Calculated properties

monoclinic tantalum diarsenide (space group C2/m) by mBJ -> calculated E_gap 0.00 eV
trigonal F₆Mn₂Pb (space group P3̄1m), cell parameters taken from PbCo₂F₆ by WC -> calculated E_gap 2.03 eV
monoclinic Cd₃Mg₃S₃Se₂Te (space group Cm) by r²SCAN -> calculated E_gap 1.72 eV
orthorhombic copper(I) dicyanamide (space group Cmcm), under uniaxial strain of -1% in the [001] direction by HSE06+D3 -> calculated E_gap 3.96 eV
triclinic C₉H₅N (space group P1̄), +3% (010) biaxial strain, out-of-plane dimension fixed by r²SCAN+rVV10 -> calculated E_gap 3.10 eV
rhombohedral CuNbO₃ (space group R3̄), cell parameters taken from MnNbO₃ by EV93 -> calculated E_gap 1.19 eV [experiment: unstrained CuNbO3 (C2/m): band gap = 2.0 eV (approximate value)]
NbWFe2Co8 (space group P-4m2), +1.5% biaxial strain in the (100) plane by GGA-PBEsol -> calculated E_gap 0.00 eV
tetragonal GeO₈Zr₃ (space group I4̄2m), +1.6% strain along the [001] axis, no transverse cell relaxation by LDA -> calculated E_gap 3.98 eV
orthorhombic CoMg₂O₃ (space group Immm) by HSE (remark: not the ground state; doubtful: a reported test of magnetic order or of stability may not show what is said of it) -> calculated E_gap 4.07 eV
cubic Al₃Fe₂Sn (space group Fd3̄m) by HISS -> calculated E_gap 0.00 eV
rhombohedral Ca₂Hf₇O₁₆ (space group R3̄) by DD-r²SCANH -> calculated E_gap 6.86 eV
orthorhombic Fe₂Pd₃ (space group Cmcm), magnetic moments in a 90° spiral by LDA -> calculated E_gap 0.00 eV
rhombohedral AgAl₄Au₃O₈ (space group R3̄m) by DD-RSH-CAM -> calculated E_gap 2.36 eV
orthorhombic RuTa₅ (space group Cmmm), +1.5% shear, axes [010] and [100] by r²SCAN -> calculated E_gap 0.00 eV
trigonal ErLaLi₂Si₂ (space group P3̄m1), cell parameters taken from LaErCu₂Si₂ by HISS -> calculated E_gap 0.00 eV
double perovskite strontium nickel tungstate (space group I4/m) by r²SCAN -> calculated E_gap 2.24 eV [experiment: band gap = 3.3 eV (powder, UV-vis diffuse reflectance)]
stannite Cu2CdGeSe4 (space group I-42m), -1% biaxial strain in the (001) plane by HSE -> calculated E_gap 0.90 eV [experiment: unstrained Cu2CdGeSe4 (α, stannite type, I-42m): band gap = 1.29 eV]
orthorhombic Au₂GaSn₂ (space group Cmc2₁), under uniaxial strain of -1.2% in the [010] direction by HSE12s -> calculated E_gap 0.00 eV
tetragonal C₄H₁₂I₂CuN₂₀ (space group P4nc) by HISS -> calculated E_gap 3.44 eV
4H-SiC (space group P63mc) by HSE -> calculated E_gap 3.18 eV [experiment: band gap = 3.26 eV (4H, below 5 K)]
Nb2CSb MAX phase (space group P63/mmc) by r²SCAN+SOC -> calculated E_gap 0.00 eV
rhombohedral Al₈As₅PSb₂ (space group R3m), (112̄0) plane strained biaxially by -1% by r²SCAN -> calculated E_gap 0.59 eV
O3-NaCoO2 (space group R-3m) by HSE03 -> calculated E_gap 3.73 eV
rhombohedral antimony triselenide (space group R3̄m), under an applied pressure of 2 GPa by LDA -> calculated E_gap 0.00 eV [experiment: Sb2Se3 (orthorhombic, Pnma) at ambient pressure: band gap = 1.2 eV]